formula, space group, system, method, result, expt.
HAsO2 (metaarsenious acid), Cmm2, -, DD-r²SCANH with spin-orbit coupling, calculated band gap 6.47 eV, -
τ-Co23B6, -, -, r2SCAN meta-GGA, net magnetic moment μ 1.19 μB per atom, -
V2BaAs2, I4/mmm, -, r2SCAN meta-GGA, density ρ 5.81 g/cm3; energy relative to competing phases -9 meV per atom; atomisation energy per atom 4.30 eV per atom; DOS at the Fermi level 0.42 per eV per atom, -
NbSiAs2Te, P3m1, -, r²SCAN+rVV10, mean atomic volume 23.6 A^3/atom, -
GdPtGe, Pnma, -, r2SCAN meta-GGA, density ρ 11.89 g/cm3; atomisation energy per atom 5.70 eV per atom; DOS at the Fermi level 0.44 per eV per atom, -
OsBa2O4, I4/mmm, -, r²SCAN+rVV10, mean atomic volume 15.2 A^3/atom, -
TiPbF6, R-3, -, r2SCAN meta-GGA, formation energy from the elements -3.29 eV per atom, -
InAlWO6, P312, -, r²SCAN+rVV10, density ρ 7.45 g/cm3; energy relative to competing phases 90 meV per atom; atomisation energy per atom 5.96 eV per atom, -
VMoO5, Cm, -, r²SCAN+U, mean atomic volume 13.1 A^3/atom, VMoO5 (P4/n): volume 13.30 Å³/atom (diffraction)
"WSe2–MoSe2 alloy (20% MoSe2) doped with Nb to 10^20.65 cm⁻³, grown at 1100 °C, anion share 0.75 and a hydrogen partial pressure of 10^−4 bar, with a post-growth anneal at 550 °C", -, -, HSE06 defect energies in mass action, decimal logarithm of the hole number density per cubic centimetre 20.65; chemical potential excess over saturation -0.247 eV, -
NaGaO2 (sodium metagallate), R-3m, -, r2SCAN meta-GGA, formation energy from the elements -2.05 eV per atom, -
"GaSb–AlSb alloy (40% AlSb) doped with Be to 10^18.85 cm⁻³, grown at 700 °C, anion share 0.85 and a hydrogen partial pressure of 10^−3 bar, with a post-growth anneal at 350 °C", -, -, r²SCAN, decimal logarithm of the hole number density per cubic centimetre 18.85; decimal logarithm of the compensation charge density in cm⁻³ 14.39; log10 of the solubility limit in cm⁻³ 20.45; chemical potential excess over saturation -0.682 eV, -
Ag4Ba3S5, P-1, -, HSE06 hybrid DFT, calculated minimum direct energy gap 1.97 eV, -
CsHf2TiTe2, P4/mmm, (001) surface, r²SCAN+rVV10, workfunction 2.14 eV, -
Li2CdSnSe4, Pmn21, -, r²SCAN+rVV10, net magnetic moment μ 0.00 μB per atom, -
Ra5Cl2F8, I4/mmm, -, r2SCAN meta-GGA, calculated minimum direct energy gap 5.84 eV, -